Relaxed structures from a DFT study of AlSb (F-43m) with Te on 6.25% of the Sb sites (1.1×10²¹ cm⁻³); periodic array of neutral dopants, at the undoped r2SCAN+rVV10 lattice

They can include metastable forms, forms that only their symmetry keeps from distorting, and reference structures, such as a clean host or a free molecule. Many lattices were held, and may come from another functional.

A doped cell (Al16Sb15Te), relaxed in r2SCAN on the undoped crystal's lattice:
{"group": "I-43m", "cell": {"a": 12.316}, "sites": [["Al", "8c", 0.129, 0.129, 0.871], ["Al", "24g", 0.1243, 0.375, 0.625], ["Sb", "6b", 0, 0, 0.5], ["Sb", "24g", 0.0014, 0.2501, 0.2501], ["Te", "2a", 0, 0, 0]]}
